First-principles data

MgCdZnO3 (P21/m)
functional: DFT (PBEsol)
theoretical VBM–CBM gap: 1.0 eV

AgHfPd2 (P4/mmm)
functional: HSE06 hybrid DFT
theoretical VBM–CBM gap: 0.0 eV

SrHfAu2 (P4/mmm)
functional: OFR2
theoretical VBM–CBM gap: 0.0 eV

copper silver sulfide (Cmcm)
functional: DD-r²SCANH+SOC
theoretical VBM–CBM gap: 0.9 eV
experimental value: AgCuS (room-temperature orthorhombic (beta), Cmc21): band gap = 0.9 eV (optical diffuse reflectance)

fergusonite lutetium orthoniobate (C2/c)
functional: RS-DDH
theoretical VBM–CBM gap: 5.7 eV

InAl2P2Sb (I-4m2), at 2 GPa
functional: r²SCANh
theoretical VBM–CBM gap: 1.7 eV

WZrGe2 (P-6m2)
functional: vdW-DF3-opt2
theoretical VBM–CBM gap: 0.0 eV

Sc2InYN4 (P4mm)
functional: DFT (PBEsol)
theoretical VBM–CBM gap: 0.3 eV

caesium hexafluoroosmate(V) (R-3m), +2.4% shear strain between [1-100] and [11-20]
functional: HSE12s
theoretical VBM–CBM gap: 4.3 eV

PS (C2/c), at 4 GPa
functional: rVV10
theoretical VBM–CBM gap: 1.4 eV

CuBS2 (I-42d), +0.5% uniaxial strain along [110]
functional: vdW-DF
theoretical VBM–CBM gap: 2.0 eV
experimental value: unstrained CuBS2 (I-42d): band gap = 3.61 eV (powder, UV-Vis diffuse reflectance)

TiNH (F-43m), +3% shear strain between [001] and [110]
functional: HSE06 hybrid DFT
theoretical VBM–CBM gap: 1.3 eV